Calculated properties

When rock-salt PbSe (Fm-3m) is calculated with RPBE, the average volume per atom is 31.1 Å3/atom. In experiments on it, the volume is 28.71 Å³/atom (diffraction).
We ran GW (G0W0 from PBE) on Mo1 S1 Se1 (P6₃mc, no. 186) ([11̄00] axis strained uniaxially by +1.6%) (remark: doubtful: the k-points may have missed a band edge, or a crossing of bands) and found that its computed band gap Eg is 1.20 eV. In the lab, Mo1 S1 Se1 (P3m1) shows an optical gap of 1.68 eV (film, 1 layer, photoluminescence).
When Mg2CdHgTe4 (Cm) (-0.75% biaxial strain in the (001) plane) is calculated with DFT-PBEsol, the average electron effective mass is 0.10 mₑ.
When Cd5 Hg1 Te6 (P3m1, no. 156) is calculated with DFT-PBEsol, the average volume per atom is 34.2 Å3/atom.
We ran DFT-PBE on Mg1 Se2 Zn1 (R3m, no. 160) and found that its hole effective mass (harmonic mean over directions) is 0.323 mₑ.
We ran DFT-PBE on Al1 Ga1 O6 Rb6 (Cm, no. 8) and found that its average volume per atom is 20.8 Å3/atom.
When Heusler MnNi₂Ge is calculated with SCAN, the density of states within about 0.2 eV of the Fermi energy is 0.538 states/eV per atom, the ⟨vF⟩ is 5.101 10⁵ m/s, the near-EF spin polarization is -19.52 % and the largest single-site spin moment (m_max) is 3.796 μ_B.
We ran MACE-MPA-0 (machine-learned potential) on Bi2 Fe1 Mn1 O6 (R3, no. 146) (+1% (0001) biaxial strain) and found that its total energy per atom referenced to zero strain is 1.107 meV/atom and its ⟨σ∥⟩ (tension positive) is 1.862 GPa.
We ran PET-OMat-S (machine-learned potential) on corundum-type indium sesquioxide (R3̄c, no. 167) ([0001] axis strained uniaxially by +1.5%) and found that its total energy per atom referenced to zero strain is 1.354 meV/atom and its uniaxial tensile stress (negative in compression) is 2.156 GPa.
When I1 K1 Pt1 S6 (P312, no. 149) (+0.75% (101̄0) biaxial strain) is calculated with DFT-PBEsol, the average volume per atom is 27.1 Å3/atom.
When Ni2B (I4/mcm) is calculated with DFT-PBE, the average volume per atom is 8.8 Å3/atom. In experiments on Ni2B (I4/mcm), the volume is 8.82 Å³/atom (diffraction).
We ran rigid-ion Morse (force field) on cassiterite (stannic oxide) and found that its G_Hill is 116.7 GPa, its Hill-averaged Young's modulus is 296.1 GPa, its C11 is 302.1 GPa, its C12 is 187.9 GPa, its C13 is 131.3 GPa and its C33 is 421.6 GPa. When it is measured, the shear modulus is 101.7 GPa, the Young's modulus is 236 GPa (298 K), the C11 is 262 GPa (single crystal, ultrasonic pulse superposition), the C12 is 177.2 GPa (cassiterite (rutile structure), 298 K), the C13 is 155.5 GPa (single crystal) and the C33 is 449.6 GPa (cassiterite (rutile structure), 298 K).
We ran DFT-PBEsol on NbRu2Co (P4/mmm) and found that its θD^el is 489.3 K.
When Co2 Ni3 Pd1 (P3m1, no. 156) (-1.5% (0001) biaxial strain) is calculated with EAM (force field), the total energy per atom referenced to zero strain is 5.872 meV/atom and the ⟨σ∥⟩ (tension positive) is -5.564 GPa.
When Br2 I1 Rb1 (P4/mmm, no. 123) is calculated with PET-MAD-S 1.6 (machine-learned potential), the formation energy from the elements is -0.99 eV atom⁻¹.
When Ag1 Li1 Mg2 (Fm3̄m, no. 225) is calculated with DFT-PBE, the bulk modulus K is 46 GPa.